Si2TaW [Pmc2_1]; MACE-MPA-0 (machine-learned potential); GH: 78.86 GPa; polycrystalline Young's modulus (Hill): 210.9 GPa; Poisson's ratio (Hill): 0.337; longitudinal sound velocity vl (polycrystalline): 5.190 km/s; transverse elastic wave velocity in the polycrystal: 2.572 km/s; θD from the mean sound velocity: 351.2 K
ordered MoSe1.5Te0.5 [P3m1], biaxially strained by -0.5% in the (0001) plane; PBE0@PBE; computed direct gap Eg,dir: 2.426 eV; vs experimental value: MoSe1.5Te0.5 (alloy, P63/mmc): optical gap = 1.42 eV (1 layer, photoluminescence peak)
Ag2F5Mn [C2/c]; r2SCAN; largest local magnetic moment (spin contribution): 3.770 μ_B
AlB3N4 [Pmm2], external pressure of 1.5 GPa; PBE+D3(BJ) (remark: doubtful); harmonic average of the effective mass of holes over crystal directions: 1.120 m0
NiSn2Zn [P-3m1], biaxially strained by -2% in the (0001) plane; LDA; mean atomic volume: 17.6 A^3/atom
Cd3Se2Te [Cmc2_1]; PBEsol; frequency of the lowest Γ-point optical mode (negative values denote imaginary frequencies): 30.73 cm^-1
ordered In0.6Al0.4As [R3m], biaxially strained by +2% in the (0001) plane; r2SCAN; mean atomic volume: 26.9 A^3/atom
Bi2Se3 (bismuth triselenide), sheet; PBEsol (remark: without LO-TO splitting); ω_max(Γ): 183 cm^-1
SnTe3Tl2 [C2/m], biaxially strained by +1.2% in the (001) plane; HSE06@PBE; computed band gap: 0.43 eV
PtSiZr [Pnma], biaxially strained by -3% in the (001) plane; PBEsol; total energy per atom referenced to zero strain: 35.34 meV per atom; direction-averaged in-plane stress σip (positive for tension): -12.24 GPa
ordered Sn0.25Ge0.625Si0.125 [P3m1], ε_[0001] = +1.5%, uniaxial; GFN1-xTB (tight binding); total energy per atom referenced to zero strain: 1.862 meV per atom; σ (uniaxial, tension positive): 1.478 GPa
NiAs-type manganese antimonide, spin-unpolarized; RPBE; density of electronic states g(E) within roughly 0.4 eV on either side of the Fermi level: 1.164 states/eV per atom; total energy relative to the ferromagnetically initialized calculation: 543.8 meV per Mn atom
AlGa2Sb3 [P3m1]; PBE; harmonic average of the effective mass of holes over crystal directions: 0.058 m0
ordered Mg0.375Zn0.625O [Pm]; PBEsol; lattice parameter along the a axis: 7.639 Å; unit-cell parameter b: 3.262 Å; lattice constant c: 7.640 Å; density: 4.620 g/cm3; mean nearest-neighbour distance: 1.969 Å; β (conventional cell): 94.74 degrees
Mg4Se3S [Pm-3m], +3.6% shear strain between [001] and [110]; PBE; total energy per atom referenced to zero strain: 3.661 meV per atom; shear stress τ: 1.621 GPa
NiPS3 (nickel thiophosphate) [C2/m], biaxially strained by -0.5% in the (001) plane; r²SCAN+rVV10; net magnetization: 0.00 μB/atom
FeCo9 [P-6m2], +4.5% uniaxial strain along [1-100]; PBE; net magnetization: 1.70 μB/atom
CoAl (cobalt aluminide) [R-3m], +1.5% strain along the [11-20] axis, no transverse cell relaxation; PBE; density of electronic states g(E) within roughly 0.2 eV on either side of the Fermi level: 0.860 states/eV per atom; average band velocity magnitude at EF: 3.534 10⁵ m/s; spin polarisation near the Fermi level: -33.24 %; largest local magnetic moment (spin contribution): 0.705 μ_B
IrCoNiSi6 [I4mm]; RPBE; density of electronic states g(E) within roughly 0.2 eV on either side of the Fermi level: 0.290 states/eV per atom
MoSe8Ti3 [P-6m2]; GFN1-xTB (tight binding) (remark: doubtful: it relaxed to a cell whose proportions differ from the given one's by over 8%; without LO-TO splitting); ω_max(Γ): 276 cm^-1
L12 Au3Ni, external pressure of 8 GPa; PBE; frequency of the lowest Γ-point optical mode (negative values denote imaginary frequencies): 93.75 cm^-1
RuNi2Al6 [P-3m1]; LDA; density of electronic states g(E) within roughly 0.2 eV on either side of the Fermi level: 0.488 states/eV per atom; GH: 49.43 GPa; polycrystalline Young's modulus (Hill): 131.0 GPa; c11: 188.5 GPa; c12: 86.05 GPa; c13: 95.74 GPa
BiSbSeTe2, sheet; PBE; formation energy per atom: -0.23 eV per atom
ordered In0.5Ga0.5S [P-6m2], ε_[1-100] = -2.25%, uniaxial; PET-OMAD-S+D3(BJ) (machine-learned potential); total energy per atom referenced to zero strain: 2.671 meV per atom; σ (uniaxial, tension positive): -1.777 GPa
MoSeS (molybdenum sulfide selenide) [C2/m], biaxially strained by -2% in the (100) plane; PBE+D3(BJ); total energy per atom referenced to zero strain: 12.39 meV per atom; direction-averaged in-plane stress σip (positive for tension): -5.337 GPa
CuGaO2 [I4mm], at 4 GPa; r²SCAN+D3(BJ); change in cell volume: -4.513 %
C14 Laves phase Fe2Ti [P6_3/mmc], biaxially strained by -0.8% in the (0001) plane; RPBE (remark: doubtful); mean atomic volume: 13.1 A^3/atom; vs experimental value: unstrained Fe2Ti (P63/mmc): volume = 13.00 Å³/atom (diffraction)
rutile cupric fluoride [P4_2/mnm], biaxially strained by +1.2% in the (001) plane; PBEsol; ε⊥ (normal to the (001) plane): -1.259 %
AgCdO4P [Cmcm]; HSE06@PBE; computed direct gap Eg,dir: 3.593 eV
beta′-NbRu, +1% strain along the [110] axis, no transverse cell relaxation; PBE; density of electronic states g(E) within roughly 0.2 eV on either side of the Fermi level: 1.176 states/eV per atom; average band velocity magnitude at EF: 4.579 10⁵ m/s; total energy per atom referenced to zero strain: 1.621 meV per atom; σ (uniaxial, tension positive): 2.989 GPa
Mg6S7Zn [R-3m], biaxially strained by -2.25% in the (0001) plane; PET-OMat-S+D3(BJ) (machine-learned potential); mean atomic volume: 16.4 A^3/atom
BiGa2SbTe6, sheet, in-plane εxx = εyy = +6%; HSE06@PBE; computed band gap: 0.79 eV